How well do first-principles methods describe C6H8CuIN2 (P21/c)?

Volume. Calculations give 10.83 Å³/atom with r2SCAN+rVV10. In the lab it is 12.03 Å³/atom (293 K, diffraction) and 11.53 Å³/atom (298 K, diffraction).